Computed values

Au2 Cu1 Sn3(10-10) surface (P-3m1, #164), thickness t = 3.7 Å by r²SCAN => work function Φ 4.50 eV
Fe (Fm-3m), (001) surface, 5.1 Å film by PBEsol (remark: doubtful) => work function Φ 5.08 eV [expt.: Fe (Im-3m): work function 4.67 eV ((001) face)]
Al5 Cu1 Ni1 Pt2(11-20) surface (P3m1, #156), thickness t = 4.0 Å by PBE => work function Φ 4.23 eV
C3 Ta1 Zr2(0 0 1) surface (I4/mmm, #139), thickness t = 13.8 Å by PBE => work function Φ 3.40 eV